DFT results

Si5GeN8 (Cc) (uniaxial [100] strain of -2.4%, laterally clamped) was studied in DFT-PBEsol, where its hole mass (harmonic mean over directions) equals 1.436 m_e, its energy relative to the unstrained cell equals 7.633 meV/atom and its uniaxial stress, positive in tension equals -9.257 GPa.
Within DFT-PBEsol, In2Os2O7 (Fd-3m) is found to have a net magnetic moment of 0.15 μB/atom.
Within DFT-PBE, Al3As2Sb (P3m1) (sheared by +3% between the [11-20] and [1-100] axes) is found to have a mean electron effective mass of 0.09 m_e.
Within r²SCAN+rVV10, WMo3Se2Te6 (P3m1) (under biaxial strain of -1.2% in the (0001) plane) (remark: doubtful) is found to have a mean electron effective mass of 0.74 m_e.
Within WC, Sn2CSi5 (Cmm2) (uniaxial strain ∥ [100]: -3%) is found to have a volume of 20.3 Å³/atom.
Within revTPSS, Li2Au3Cl6 (C2/m) (remark: doubtful) is found to have a density of states within about 0.4 eV of the Fermi level of 0.370 states/eV per atom.
SnSi2Ge3 (P3m1) (at 1 GPa) was studied in DFT-PBEsol, where its density of states within about 0.2 eV of the Fermi level equals 0.065 states/eV per atom.
HfSeTe (P-6m2) (lattice fixed to that of MoSeTe) was studied in PBE+D3(BJ), where its density of states within about 0.2 eV of the Fermi level equals 0.693 states/eV per atom.
Ti3NbC4 (P-43m) was studied in DFT-PBE, where its density of states within about 0.2 eV of the Fermi level equals 0.400 states/eV per atom.
In2GaAlN4 (P3m1) (P3m1 order with 10% unlike pairs) was studied in PBE+D3(BJ) (remark: doubtful: it includes the strain energy of another functional's geometry), where its formation energy equals -0.42 eV/atom.
Within DFT (LDA), Ti2GaAl (Pmm2) (+3% uniaxial strain along [100]) is found to have a mean transverse strain of -0.853 %.
zirconium monochloride (ZrCl) (P6_3mc) was studied in PBE+D3(BJ), where its calculated band gap equals 0.00 eV.
Within DFT-PBE, a 2D form of VPt2S6 (lattice fixed to that of VPt2Se6) is found to have a density of states within about 0.2 eV of the Fermi level of 0.447 states/eV per atom, a spin polarisation near the Fermi level of 98.92 % and a largest spin moment on one atom of 1.087 μB.
Ba3PBi (P-6m2) was studied in DFT-PBE (remark: doubtful: the gap is so narrow that the bands may be inverted), where its mean electron effective mass equals 0.18 m_e.
Within RPBE, tungsten mononitride (WN) (P6_3mc) is found to have a formation energy of 0.08 eV/atom. As measured, WN (δ, WC-type, P-6m2) has a formation enthalpy of -24.5 kJ/mol (298 K).
KLiNb2O6 (R3) was studied in MACE-MPA-0 (machine-learned potential) (remark: without LO-TO splitting), where its highest zone-center phonon frequency equals 864 cm-1.
Ga5P4As (R3m) was studied in DFT-PBE, where its hole mass (harmonic mean over directions) equals 0.199 m_e.
Pb2HfNbO6 (P4/mmm) was studied in DFT-PBEsol, where its volume equals 13.5 Å³/atom.
Within PET-OMat-S (machine-learned potential), HfRuN2 (P4/mmm) is found to have a formation energy of -0.67 eV/atom.
Within HSE06@PBE, SnGeO4 (P2/c) (+1% biaxial strain in the (001) plane) is found to have a calculated smallest direct gap of 2.743 eV.
scandium aluminate (ScAlO3) (Cm) (uniaxial strain ∥ [100]: -2.4%) was studied in hybrid DFT (HSE06), where its calculated band gap equals 4.98 eV.
SnSi (Pmma) was studied in PET-OMAD-S (machine-learned potential), where its shear modulus (Hill average) equals 25.03 GPa and its Young's modulus (Hill average) equals 65.69 GPa.
cubic Rb3Bi (uniaxial strain ∥ [110]: +0.8%) was studied in RPBE, where its volume equals 51.3 Å³/atom.
Within rev-vdW-DF2, aluminum nitride (AlN) (P6_3/mmc) is found to have a volume of 15.5 Å³/atom. In the lab, AlN (P63mc) shows a volume of 10.43 Å³/atom (diffraction).